{"formula": "PbMgCu4", "sg": "P-6m2", "case": "P = 10 GPa", "xc": "DFT-PBEsol", "DOS near E_F (about ±0.2 eV) [states/eV per atom]": 0.172}
{"formula": "ReCrS4", "sg": "P2/m", "xc": "LDA (VWN)", "calculated VBM–CBM gap [eV]": 0.0}
{"formula": "Sc2Te3", "case": "nanosheet", "xc": "DFT (LDA)", "calculated VBM–CBM gap [eV]": 0.4}
{"formula": "ordered Al0.5Ga0.5Sb", "sg": "P4/mmm", "xc": "WC", "mean atomic volume [A^3/atom]": 23}
{"formula": "Ti6BSi2", "sg": "P-62m", "case": "+4.5% shear strain between [1-100] and [0001]", "xc": "DFT-r2SCAN", "DOS at E_F [states/eV per atom]": 0.534, "E_strained − E_unstrained [meV per atom]": 11.74, "τ [GPa]": 5.729}
{"formula": "MgNaAs", "sg": "P4/nmm", "case": "uniaxial [001] strain of +0.75%", "xc": "revPBE", "mean atomic volume [A^3/atom]": 24, "expt.": "unstrained MgNaAs (P4/nmm): volume = 23.26 Å³/atom (diffraction)"}
{"formula": "ordered InTe0.5Se0.25S0.25", "sg": "P3m1", "xc": "PET-MAD-S 1.6+D3(BJ) (machine-learned potential)", "elastic stiffness constant C44 [GPa]": 8.81}
{"formula": "VPt2S6", "sg": "C2/m", "case": "on the lattice of VPt2Se6", "xc": "PBE+D3(BJ)", "mean nearest-neighbour (NN) spacing [Å]": 2.428, "average distance from the S site to its 3 nearest neighbors [Å]": 2.432}
{"formula": "low cristobalite (SiO2)", "xc": "DFT-PBEsol", "remark": "without LO-TO splitting", "top zone-centre optical mode [cm-1]": 1184, "expt.": "highest zone-centre phonon = 1196 cm⁻¹ (powder, infrared spectroscopy)"}
{"formula": "orthorhombic SnWO4", "case": "-1.2% biaxial strain parallel to (010)", "xc": "DFT-r2SCAN", "lattice constant a [Å]": 5.548, "cell parameter along the b axis [Å]": 11.84, "lattice constant c [Å]": 4.952, "calculated density [g/cc]": 7.485, "mean nearest-neighbour (NN) spacing [Å]": 1.907, "minimum distance from Sn to its nearest neighbors [Å]": 2.179, "expt.": "SnWO4 (Pnna): a = 5.627, b = 11.649, c = 4.997 Å (diffraction, on the paper's own axes)"}
{"formula": "Mn2Sc2N3Cl3", "sg": "P-6m2", "xc": "SevenNet-l3i5 (machine-learned potential)", "heat of formation [eV/atom]": -0.9}
{"formula": "Al2PBi", "sg": "P3m1", "xc": "DFT-PBEsol", "G_VRH [GPa]": 26.54, "Young's modulus (Voigt–Reuss–Hill average) [GPa]": 68.79, "elastic stiffness constant C11 [GPa]": 91.66, "elastic stiffness constant C12 [GPa]": 40.16, "elastic stiffness constant C13 [GPa]": 31.32, "elastic stiffness constant C33 [GPa]": 118.1}
{"formula": "Al3Ga3AsSb5", "sg": "P3m1", "xc": "DFT (LDA)", "calculated density [g/cc]": 4.926, "mean nearest-neighbour (NN) spacing [Å]": 2.587, "lattice constant a [Å]": 4.263, "lattice constant c [Å]": 20.86, "average distance from the As site to its 4 nearest neighbors [Å]": 2.531}
{"formula": "HfSiCSn", "sg": "Cm", "case": "P = 0.5 GPa", "xc": "DFT-PBEsol", "mean atomic volume [A^3/atom]": 18}
{"formula": "ferroelectric NbLiO3", "sg": "R3c", "case": "relaxed from the Cc phase", "xc": "HSE06@PBE", "calculated minimum direct band gap [eV]": 5.484, "expt.": "smallest direct gap = 4.12 eV (optical absorption)"}
{"formula": "CuCo", "sg": "Cmmm", "xc": "DFT (LDA)", "magnetic moment per atom [μB/atom]": 0.7}
{"formula": "Hf3S5Te", "case": "sheet", "xc": "HSEsol", "calculated minimum direct band gap [eV]": 0.851}
{"formula": "ScGa3O6", "sg": "R3", "xc": "DFT-r2SCAN", "elastic Debye temperature θ_D [K]": 616.9}
{"formula": "SnCdO3", "sg": "R32", "xc": "PBE+D3(BJ)", "elastic stiffness constant C33 [GPa]": 185.8, "elastic stiffness constant C44 [GPa]": 45.82, "Voigt-Reuss-Hill Poisson ratio ν_VRH": 0.358, "longitudinal acoustic velocity (polycrystalline average) [km s⁻¹]": 5.416, "polycrystalline transverse sound velocity [km s⁻¹]": 2.544, "elastic Debye temperature θ_D [K]": 359.6, "expt.": "SnCdO3 (perovskite structure, Pnma): longitudinal speed of sound = 6.33 km/s (polycrystal), transverse speed of sound = 3.38 km/s (polycrystal)"}
{"formula": "PbPd2O3", "sg": "Cmmm", "case": "at 4 GPa", "xc": "DFT-PBEsol", "DOS near E_F (about ±0.2 eV) [states/eV per atom]": 0.647}
{"formula": "ThRu2", "sg": "Fd-3m", "case": "+2% biaxial strain in the (001) plane, other dimensions held", "xc": "DFT-PBEsol", "lowest zone-center optical phonon frequency (negative if imaginary) [cm-1]": 26.08}
{"formula": "ordered PbZr0.5Ti0.5O3", "sg": "P4mm", "xc": "DFT-HSE06", "calculated VBM–CBM gap [eV]": 3.8}
{"formula": "Cd3Na2Se4", "sg": "P-43m", "xc": "DFT-PBEsol", "calculated VBM–CBM gap [eV]": 0.9}
{"formula": "LaFe9P5", "sg": "P63/mmc", "xc": "DFT-PBE", "calculated k-mesh bandgap (can be wider than the actual bandgap, values under 0.1 eV given as 0) [eV]": 0.00}
{"formula": "Pb2HfTiO6", "sg": "Pmm2", "xc": "DFT-PBEsol", "remark": "without LO-TO splitting", "top zone-centre optical mode [cm-1]": 721}
{"formula": "SnTiBa2O6", "sg": "Pmm2", "xc": "DFT-PBE", "d_max from O to its first coordination shell [Å]": 2.107}
{"formula": "MgCdSe2", "sg": "I-42d", "xc": "DFT-HSE06", "calculated VBM–CBM gap [eV]": 2.6}
{"formula": "Ta2RuNiSi2", "sg": "R-3m", "xc": "DFT (LDA)", "calculated VBM–CBM gap [eV]": 0.0}
{"formula": "Ge2CO6", "sg": "C222", "xc": "revPBE", "remark": "doubtful: it includes the strain energy of another functional's geometry", "heat of formation [eV/atom]": -1.0}
{"formula": "ordered Mg0.375Zn0.625O", "sg": "P3m1", "xc": "DFT-PBE", "electron effective mass [m₀]": 0.23}
{"formula": "AuNi2Ti", "sg": "Fm-3m", "xc": "DFT-PBEsol", "remark": "doubtful: the cell is unstable against strain in DFT", "elastic stiffness constant C11 [GPa]": 168.0, "elastic stiffness constant C12 [GPa]": 214.3, "elastic stiffness constant C44 [GPa]": 77.06}
{"formula": "GeC", "sg": "P63/mmc", "case": "at 1.5 GPa", "xc": "DFT (LDA)", "remark": "without LO-TO splitting", "top zone-centre optical mode [cm-1]": 902}